First-principles data

1. HfTiCr4 (space group Pmma), -3% uniaxial strain along [100]: r2SCAN+rVV10 density of states within about 0.4 eV of the Fermi level 0.623 states/eV per atom, energy relative to the unstrained cell 8.120 meV/atom, uniaxial stress, positive in tension -6.143 GPa
2. tetragonal Sc$_5$Co$_4$Pd (space group P4/mmm, no. 123): r²SCAN calculated band gap 0.00 eV
3. orthorhombic cadmium fluoride (space group Pnma, no. 62), +3% (010) biaxial strain: r²SCAN volume 12.4 Å³ per atom [experimental value: unstrained CdF2 (Fm-3m): volume = 13.03 Å³/atom (diffraction)]
4. trigonal CsInMo$_2$O$_8$ (space group P$\bar{3}$m1, no. 164): LAK mean electron mass 3.07 electron masses
5. monoclinic FeTi$_2$Si$_2$ (space group C2/m, no. 12): r²SCAN volume 13.8 Å³ per atom
6. tetragonal Pd$_2$AgCu$_3$ (space group P4/mmm, no. 123): r²SCAN energy of formation -0.07 eV per atom
7. tetragonal ordered AlTe$_{0.5}$S$_{0.5}$ (space group P4/mmm, no. 123): AM05 volume 21.1 Å³ per atom
8. B2 CoFe (space group Pm-3m), +1.6% uniaxial strain along [001]: GGA-PBEsol net moment 2.24 μB per atom [experimental value: unstrained CoFe (ordered CsCl type, Pm-3m): saturation moment per atom = 2.5 μB (298 K, atomically ordered, approximate value)]